DFT results

Ba2ZrSnO6 (space group P4/mmm, No. 123), -1.2% biaxial strain in the (001) plane by PBEsol (remark: without LO-TO splitting) → highest phonon wavenumber at q = 0 (without LO–TO splitting) 697 cm-1
IGZO (InGaZnO4) (space group R3m, No. 160), -0.75% biaxial strain in the (0001) plane by PBE → atomic volume 12.0 Å³/atom
titanium dioxide (TiO2) (space group Pnma, No. 62), +0.75% shear strain between [100] and [010] by r2SCAN → εs 12.6; vs measured: unstrained TiO2 (phase not stated): static permittivity = 90 (ceramic, 293 K)
TiV3O8 (space group Pmmm, No. 47) by SevenNet-0 (machine-learned potential) → ΔE relative to the Immm configuration -3.311 meV/atom
Sr2TiBiO6 (space group P4/mmm, No. 123) by SevenNet-0 (machine-learned potential) → bulk modulus 137 GPa
In2GaTe2Se (space group P3m1, No. 156), -4.5% biaxial strain in the (0001) plane by PBEsol → density of electronic states g(E) within roughly 0.2 eV on either side of the Fermi level 0.396 states/eV per atom, average in-plane normal stress (+ tensile, − compressive) -3.051 GPa
InGaAl4N6 (space group P3m1, No. 156) by revPBE+D3(BJ) (remark: doubtful: it includes the strain energy of another functional's geometry) → formation energy -1.02 eV/atom
HfTaSe4 (space group P-3m1, No. 164) by rev-vdW-DF2 → atomic volume 23.2 Å³/atom
Mo4STe7 (space group Cm, No. 8) by LDA (remark: doubtful: it includes the strain energy of another functional's geometry) → formation energy -0.37 eV/atom
PdPtNi2O4 (space group C2/m, No. 12) by LDA → lattice parameter a 11.91 Å, cell length b 2.813 Å, cell parameter along the c axis 4.902 Å, volumetric mass density 9.855 g/cm³, mean NN distance 1.917 Å, β angle of the conventional unit cell 97.89 deg
Ta6WSi7 (space group C2/m, No. 12) by MACE-MPA-0 (machine-learned potential) → formation energy -0.10 eV/atom
HfZrSi4 (space group F222, No. 22) by PET-OMAD-S (machine-learned potential) (remark: without LO-TO splitting) → highest phonon wavenumber at q = 0 (without LO–TO splitting) 354 cm-1
SrV2Hg2 (space group C2/m) by PBE → largest local spin magnetic moment μ_spin 0.170 Bohr magnetons
NaCl-type barium sulfide by r2SCAN → atomic volume 33.2 Å³/atom; vs measured: volume = 32.58 Å³/atom (diffraction)
Al8C3Sn3 (space group C2/m, No. 12) by r2SCAN (remark: doubtful) → density of electronic states g(E) within roughly 0.4 eV on either side of the Fermi level 0.224 states/eV per atom
Sn3SSeTe (space group C2, No. 5), C2 order with 71% unlike pairs by PBE → atomic volume 29.0 Å³/atom
Sr2HfSnO6 (space group Fm-3m) by r2SCAN (remark: doubtful) → mean bond length between the Hf site and its 6 nearest neighbours 2.045 Å
CdMnTe2 (space group Pmn21) by PBE (remark: not the ground state) → atomic volume 33.8 Å³/atom
lithium aluminum telluride (LiAlTe2) (space group Amm2, No. 38) by r2SCAN+D3(BJ)-ATM → average vF 6.167 10⁵ m/s
Pb5C4Ge (space group R3m, No. 160) by LDA → density of electronic states g(E) within roughly 0.2 eV on either side of the Fermi level 0.318 states/eV per atom
ZrTi3O8 (space group Pm), +1% uniaxial strain along [100] by PBEsol → longest Zr bond length in the first coordination shell 2.136 Å, average lateral strain -0.284 %
CoCu (space group P63/mmc, No. 194) by PET-OMat-S (machine-learned potential) → C44 53.63 GPa, ν_VRH 0.323, speed of sound (longitudinal, polycrystalline) 5.390 km/s, polycrystalline transverse sound velocity 2.756 km/s, ΘD (elastic) 409.2 K
Hf2NbMoN4 (space group P3m1) by PET-OMat-S (machine-learned potential) → C44 146.3 GPa, ν_VRH 0.275, speed of sound (longitudinal, polycrystalline) 6.430 km/s, polycrystalline transverse sound velocity 3.583 km/s, ΘD (elastic) 528.0 K
TiNbGe4 (space group F222, No. 22), at 20 GPa by SCAN → calculated electronic band gap 0.00 eV
CaCuP (space group P63/mmc, No. 194), +1.5% biaxial strain in the (0001) plane by r2SCAN → ε⊥ (normal to the (0001) plane) -1.063 %
VZr2CN2 (space group Immm, No. 71) by revPBE → density of electronic states g(E) within roughly 0.2 eV on either side of the Fermi level 0.543 states/eV per atom, spin polarization near EF 30.63 %, largest local spin magnetic moment μ_spin 0.939 Bohr magnetons
Fe3Co (space group Cmmm, No. 65), +3% uniaxial strain along [010] by SevenNet-l3i5 (machine-learned potential) → E(ε) − E(0) 4.381 meV/atom, uniaxial stress (+ tensile, − compressive) 4.619 GPa
BaSrZr2O6 (space group Amm2, No. 38), +1.5% shear strain between [010] and [001] by optB86b-vdW → conduction-band effective mass 0.58 m_0
Cd2BiBr (space group P3m1, No. 156) by PBE+D3(BJ) (remark: doubtful: it includes the strain energy of another functional's geometry) → formation energy -0.17 eV/atom
HgMnTe2 (space group R3m, No. 160) by PBE (remark: not the ground state; doubtful) → density of electronic states g(E) within roughly 0.2 eV on either side of the Fermi level 0.083 states/eV per atom, spin polarization near EF -6.90 %
HZO (HfZrO4) (space group P-4m2, No. 115), +1.6% uniaxial strain along [110] by GW (G0W0 from PBE) → calculated electronic band gap 5.68 eV
CuAu-ordered InGaSb2 (space group P-4m2, No. 115) by PET-MAD-S 1.6 (machine-learned potential) → atomic volume 31.9 Å³/atom